With PBEsol, we obtain for Al2 Ru3 W1 (space group P4/mmm, No. 123) ((100) biaxial strain, ε = +2%) a computed band gap of 0.0 eV.
Calculations on B3N2P (space group C222) (at 1.5 GPa) with LC-ωPBE yield a computed band gap of 7.5 eV.
Calculations on Cu2ZnI4 (space group P-42m) with AM05 yield a computed band gap of 1.6 eV. Experimentally, Cu2ZnI4 (I-42m) has a band gap of 3.1 eV (film, optical absorption).
With DD-RSH-CAM+SOC, we obtain for Ag2 O6 P1 V1 (space group C2/m, No. 12) (external pressure of 6 GPa) a computed band gap of 4.4 eV.
With r2SCAN+D3(BJ), we obtain for ordered Sc0.75Ga0.25N (space group Cmmm, No. 65) a computed band gap of 0.9 eV.
With OFR2, we obtain for Al1 In1 N2 Ti6 (space group Fm-3m, No. 225) a computed band gap of 0.0 eV.
Calculations on beta-nickel monoaluminide (shear strain of +4.5% between the [110] and [001] directions) with HSE06 yield a computed band gap of 0.0 eV. When unstrained NiAl (CsCl structure, Pm-3m) is measured, the band gap is 0 eV (metallic, no gap).
With HSE06, we obtain for sodium sulfhydrate (space group I4/m, No. 87) ((001) biaxial strain, ε = -2.4%) a computed band gap of 3.9 eV.
Calculations on MgNb2Ru3 (space group P4/mmm) with HSE06 yield a computed band gap of 0.0 eV.
Calculations on H5 I2 N1 (space group Imm2, No. 44) with rVV10 yield a computed band gap of 3.2 eV.
Calculations on hexagonal GeSb4Te7 (space group P-3m1) (+1.5% uniaxial strain along [11-20], other dimensions held) with r2SCAN+SOC yield a computed band gap of 0.0 eV. In experiments on GeSb4Te7 (amorphous), the optical gap is 0.5 eV (film, optical transmission).
Calculations on Ca4Bi2O (space group I4/mmm) with HSE06 yield a computed band gap of 1.5 eV.
With optB88-vdW, we obtain for SnSiS4 (space group I-4) (on the lattice of GeSiS4) (remark: doubtful: it relaxed to a cell whose proportions differ from the given one's by over 8%) a computed band gap of 1.6 eV.
With HSE06, we obtain for ordered K0.75Rb0.25Br (space group Cmmm, No. 65) a computed band gap of 5.4 eV.
Calculations on rutile germanium(IV) oxide (shear strain of +3.6% between the [001] and [100] directions) with PBEsol yield a computed band gap of 1.6 eV. Experiment gives unstrained GeO2 (rutile, P42/mnm) a band gap of 4.68 eV (10 K, optical absorption).
With PBEsol, we obtain for ordered AlAs0.25Sb0.75 (space group Pmm2, No. 25) a computed band gap of 0.8 eV.
With HSE06, we obtain for O4 Te1 Zn1 (space group P2/c, No. 13) ((010) biaxial strain, ε = +1.2%) a computed band gap of 2.8 eV.
With HSE06, we obtain for NiAs-type titanium(II) selenide (space group P6_3/mmc, No. 194) ((11-20) biaxial strain, ε = -1%) a computed band gap of 0.0 eV.
Calculations on Cu1 I1 O6 Sr1 (space group P312, No. 149) (uniaxially strained by +1.5% along [1-100], zero transverse strain) with HSE06 (remark: doubtful: two programs disagree under PBEsol) yield a computed band gap of 2.6 eV.
With PBEsol, we obtain for Ag1 Nb1 (space group P4/nmm, No. 129) a computed band gap of 0.0 eV.
Calculations on As1 Mg1 Ru1 (space group P-62m, No. 189) with N12-SX yield a computed band gap of 0.0 eV.
Calculations on Br6 In1 Sr2 Tl1 (space group R3, No. 146) with HSE06 yield a computed band gap of 4.4 eV.
With HSE06, we obtain for Hf2 Si2 Ta1 Zr1 (space group Fmm2, No. 42) a computed band gap of 0.0 eV.
Calculations on LaOs2Si2 (space group I4/mmm) with HSE06 yield a computed band gap of 0.0 eV.